| formula | space group | system | experiment | functional | remark | result |
|---|---|---|---|---|---|---|
| C8H8N18O8 | #2 | under biaxial strain of +1% in the (001) plane | - | LDA | - | conduction-band effective mass 9.01 m₀ |
| Al2 In1 Ni4 Y1 | #166 | - | - | r²SCAN | - | bulk modulus K 88 GPa |
| Mo1 S4 Sn1 | #8 | - | - | mTASK | doubtful: the gap is so narrow that the bands may be inverted | conduction-band effective mass 0.53 m₀ |
| O8 Sn1 Sr4 W1 | #123 | +3% uniaxial deformation along [100] | - | LDA | - | average DOS within approximately ±0.4 eV of the Fermi level 0.228 states/eV per atom |
| Be2 Bi1 P3 Sn2 | #5 | - | - | r²SCAN | - | Voigt–Reuss–Hill shear modulus 45.71 GPa; VRH-averaged elastic modulus E 112.1 GPa; Voigt-Reuss-Hill Poisson ratio ν_VRH 0.226; v_L (polycrystal) 4.976 km s⁻¹; v_t (polycrystal) 2.961 km s⁻¹ |
| Ag1 Ga1 Zr1 | #194 | - | - | HSE06 | - | bulk modulus K 114 GPa |
| As2 Na6 O12 Sb1 Tl3 | #23 | - | - | PBEsol | - | formation energy -1.47 eV/atom |
| Pb1 Se1 | #139 | - | Pb1 Se1 (Fm-3m): volume = 28.71 Å³/atom (diffraction) | LDA | - | atomic volume 27.1 Å^3/atom |
| Bi1 S3 Sb2 Sc1 Te3 | #6 | - | - | MN12-SX | - | reflectivity at 589 nm 49.92 %; refractive index at a wavelength of 589 nm 5.374; k (589 nm) 1.514; refractive index at a wavelength of 193 nm 1.030; k (193 nm) 1.834 |
| CI3F3Ge | C2/m | - | - | SevenNet-l3i5+D3(BJ) (machine-learned potential) | - | formation energy -1.07 eV/atom |
| AlGa3TeSeS2 | P1 | P1 order with 0% unlike pairs | - | HSE12s | - | calculated energy band gap 1.87 eV |
| Fe5 Pd1 Pt2 | #44 | - | - | optPBE-vdW | doubtful: it includes the strain energy of another functional's geometry | formation energy 0.05 eV/atom |
| Pt2 Sm1 Zn2 | #123 | - | - | PBEsol | - | unit cell dimension a 4.076 Å; lattice parameter c 5.620 Å; density ρ 11.94 g/cm³; mean NN distance 2.661 Å; shortest bond length from Pt to its first coordination sphere 2.535 Å; maximum first-shell bond length around platinum 2.604 Å |
| Pt1 W8 | #139 | - | - | optB88-vdW | - | average DOS within approximately ±0.2 eV of the Fermi level 0.822 states/eV per atom |
| Cs1 Ga1 Te2 | #40 | - | - | mBJ | - | hole effective mass (harmonic mean over directions) 1.151 m₀ |
| Cu3 In1 Se4 Sr1 | #40 | in the SrCu3InS4 lattice | - | HSE06 | - | calculated energy band gap 1.86 eV |
| Au1 Co2 Cu2 In1 | #156 | at a pressure of 16 GPa | - | PBEsol | - | atomic volume 12.3 Å^3/atom |
| Ti3TaSn2 | P-3m1 | - | - | PET-OMAD-S (machine-learned potential) | - | bulk modulus K 132 GPa |
| Bi2 Sc2 Se1 Te1 | #99 | under biaxial strain of +1% in the (100) plane | - | r²SCAN | - | lattice parameter c 8.819 Å; density ρ 7.450 g/cm³; mean NN distance 2.911 Å; shortest bond length from Te to its first coordination sphere 2.895 Å; maximum first-shell bond length around tellurium 3.081 Å; strain perpendicular to the (100) plane -0.865 % |
| Re3 S5 Ta1 Te3 | #6 | - | - | r2SCAN+D3(BJ) | - | density ρ 8.572 g/cm³; mean NN distance 2.466 Å; unit cell dimension a 5.770 Å; unit-cell edge length b 3.236 Å; lattice parameter c 13.34 Å; angle between the a and c axes of the conventional cell 93.68 degrees |
| C2HgN2O2 | Cmce | at 3 GPa | - | HSE06+D3 | - | maximum first-shell bond length around mercury 2.022 Å; ΔV/V_0 -14.09 % |
| Al2 Ir1 Mg4 Pt1 | #187 | under biaxial strain of -2% in the (0001) plane | - | SCAN+rVV10 | - | atomic volume 16.7 Å^3/atom |
| Al1 Pt3 | #221 | - | - | HSEsol | - | average DOS within approximately ±0.2 eV of the Fermi level 0.515 states/eV per atom; average band velocity magnitude at E_F 5.188 10⁵ m/s |
| Mo1 S3 Se1 W1 | - | nanosheet, +1% in-plane uniaxial strain perpendicular to the shortest lattice vector | - | mTASK | doubtful | hole effective mass (harmonic mean over directions) 0.432 m₀ |
| Ni2 Sc7 Te2 | #44 | -3% uniaxial deformation along [100] | - | PBEsol | - | atomic volume 20.5 Å^3/atom |
| C1 Si1 | #82 | - | C1 Si1 (phase not stated): band gap = 2.86 eV (298 K, one of two polymorphs) | PBE0 | - | calculated energy band gap 2.40 eV |
| Ru2 Y3 Zn4 | #12 | - | - | r²SCAN | - | atomic volume 19.4 Å^3/atom |
| C4 Nb6 Ta1 W1 | #156 | - | - | optB88-vdW | - | average DOS within approximately ±0.4 eV of the Fermi level 0.461 states/eV per atom |
| hexagonal La2O3 | P-3m1 | - | La2O3 (Ia-3): volume = 18.62 Å³/atom (diffraction) | TM | - | atomic volume 16.2 Å^3/atom |
| Pu3 Si2 | #127 | - | - | HSE06 | - | magnetic moment per atom 3.53 Bohr magnetons per atom |
| O6 Sb1 Sr2 Ta1 | #148 | at a pressure of 6 GPa | - | HSE06@PBE | - | calculated energy band gap 2.39 eV |
| Cd1 F6 Zr1 | #163 | under biaxial strain of -1.5% in the (0001) plane | - | HSE06 | - | calculated minimum direct energy gap 8.126 eV |